First-principles data

| formula | space group | system | method | remark | result | observed |
|---|---|---|---|---|---|---|
| SnSi5C6 | R3 | +1.6% biaxial strain parallel to (0001), zero out-of-plane strain | GFN1-xTB (tight binding) | - | calculated band gap 2.97 eV | - |
| NbCoB2 | Pnma | - | GGA-PBE | - | total magnetic moment per atom 0.00 μB/atom | - |
| L12 Fe3Pt | - | - | revPBE | - | electronic density of states near the Fermi level (within about 0.2 eV) 1.099 states/eV per atom; mean Fermi velocity ⟨vF⟩ 2.896 10⁵ m/s; degree of spin polarisation around EF -66.13 %; largest atomic spin magnetic moment 2.793 μB | ordered moment 2.7 μB (ordered fcc, for Fe) |
| gold niobium selenide (Au3NbSe4) | P-43m | - | GGA-PBEsol | - | incompressibility 35 GPa | - |
| MoSeTe | P-6m2 | - | r2SCAN+D3(BJ) | - | harmonic average of the effective mass of holes over crystal directions 0.983 m_e; isotropic shear modulus μ (Hill approximation) 33.80 GPa; modulus of elasticity (Hill average) 81.53 GPa; elastic stiffness constant C11 157.4 GPa; elastic stiffness constant C12 37.22 GPa | - |
| TaW2CuAl7 intermetallic | Cm | - | GGA-PBEsol | - | density 8.107 g/cm^3; mean nearest-neighbour distance 2.629 Å; unit-cell edge length a 9.288 Å; cell parameter along the b axis 3.712 Å; unit-cell edge length c 9.745 Å; angle between the a and c axes of the conventional cell 102.4 deg | - |
| CsGeI2Br | Pmmm | +2% equibiaxial strain in (001) | GGA-PBEsol | - | volume per atom 38.5 Å3/atom | - |
| InB7N8 | Amm2 | external pressure of 4 GPa | rSCAN | - | calculated band gap 0.28 eV | - |
| LaBe intermetallic | Pm-3m | - | r²SCAN | - | electronic density of states near the Fermi level (within about 0.2 eV) 0.861 states/eV per atom; mean Fermi velocity ⟨vF⟩ 4.627 10⁵ m/s | - |
| silver copper germanide (AgCu2Ge) | Pm | - | SevenNet-l3i5 (machine-learned potential) | without LO-TO splitting | ω_max(Γ) 206 cm⁻¹ | - |
| lead oxide (Pb6O) | P-31c | -1% equibiaxial strain in (0001) | revPBE | - | electronic density of states near the Fermi level (within about 0.4 eV) 0.444 states/eV per atom | - |
| aluminum gallium nitride (AlGa2N3) | Cm | - | GGA-PBE | - | calculated band gap 2.60 eV | AlGa2N3 (alloy, P63mc): band gap 4.09 eV (film, photoluminescence peak) |
| barium cerium titanium oxide (Ba2CeTiO6) | P4/mmm | fixed Ba2CeZrO6 cell | GGA-PBEsol | - | mean nearest-neighbour distance 2.260 Å; ⟨dNN⟩ (Ti site, 6-fold coordination) 2.057 Å | - |
| hafnium tantalum silicide (HfTa3Si4) | Pm | - | PET-OMAD-S (machine-learned potential) | - | lowest zone-centre optic mode frequency (negative when imaginary) 112.4 cm⁻¹ | - |
| Hf2Ta2Mo5Cr3 intermetallic | P63/mmc | - | GGA-PBE | - | formation energy per atom -0.06 eV per atom | - |
| strontium titanium tin oxide (Sr2TiSnO6) | P4/mmm | external pressure of 8 GPa | vdW-DF-C09 | - | calculated direct band gap 2.429 eV | - |
| Pb3AsPO8 | R3m | - | rev-vdW-DF2 | - | volume per atom 14.1 Å3/atom | - |
| Pb2SSe | - | 2D sheet, uniaxial ε = +1% along the shortest lattice translation | GGA-PBEsol | doubtful | electron affinity 3.24 eV | - |
| hexagonal ZnS | - | -1.5% uniaxial strain parallel to [1-100] | HSE06@PBE | - | calculated direct band gap 3.178 eV | unstrained ZnS (2H, P63mc): band gap 3.91 eV (2 K, gap at Gamma) |
| hafnium titanium germanide (HfTiGe2) | Cmmm | - | GGA-PBE | - | unit-cell edge length a 3.841 Å; cell parameter along the b axis 4.862 Å; unit-cell edge length c 7.567 Å; density 8.734 g/cm^3; mean nearest-neighbour distance 2.665 Å; minimum first-shell distance around Hf 2.760 Å | - |
| tungsten molybdenum selenide (WMoSe4) | - | 2D sheet, ε_biax = +2% in plane | GGA-PBEsol | - | calculated direct band gap 1.399 eV | - |
| tin silicide (SnSi3) | P3m1 | - | GGA-PBEsol | - | lowest zone-centre optic mode frequency (negative when imaginary) 46.50 cm⁻¹ | - |
| PtAu intermetallic | Pm-3m | - | LDA | - | calculated band gap 0.00 eV | Au0.5Pt0.5 (alloy): band gap 0 eV (metallic, no gap) |
| ScSb3Se2Te4 | - | 2D sheet, in-plane uniaxial ε = +4.8%, ⊥ shortest lattice translation | GGA-PBEsol | - | calculated direct band gap 0.756 eV | - |
| SiTe2 | Ibam | - | PBE+D3(BJ) | - | density 4.912 g/cm^3; mean nearest-neighbour distance 2.540 Å; unit-cell edge length a 6.578 Å; cell parameter along the b axis 9.170 Å; unit-cell edge length c 6.350 Å; ⟨dNN⟩ (Te site, 2-fold coordination) 2.540 Å | SiTe2 (CdI2 type, P-3m1): density 4.39 g/cm³ (pycnometry) |
| MnPtSb | F-43m | - | MACE-MPA-0 (machine-learned potential) | without LO-TO splitting | ω_max(Γ) 167 cm⁻¹ | - |
| rock-salt InAs | Fm-3m | +0.8% equibiaxial strain in (111) | GFN1-xTB (tight binding) | - | lowest zone-centre optic mode frequency (negative when imaginary) 204.7 cm⁻¹ | - |
| hafnium cobalt nickel silicide (Hf2CoNi3Si4) | C222 | -3% strain along the [100] axis, no transverse cell relaxation | MACE-MPA-0 (machine-learned potential) | - | strain energy 11.42 meV/atom; uniaxial tensile stress (negative in compression) -9.381 GPa | - |
| Hf3S4Se2 | P3m1 | - | HSE06@PBE | - | calculated direct band gap 2.307 eV | - |
| SnGeO4 | P2/c | -2.4% equibiaxial strain in (100) | PET-OMAD-S (machine-learned potential) | - | volume per atom 10.3 Å3/atom | - |
| cadmium scandium tin oxide (CdSc2SnO6) | P-6m2 | fixed CdIn2SnO6 cell | LDA | - | electronic density of states near the Fermi level (within about 0.2 eV) 0.082 states/eV per atom | - |
| Ti4In2CO | P-3m1 | - | MACE-MPA-0 (machine-learned potential) | without LO-TO splitting | ω_max(Γ) 520 cm⁻¹ | - |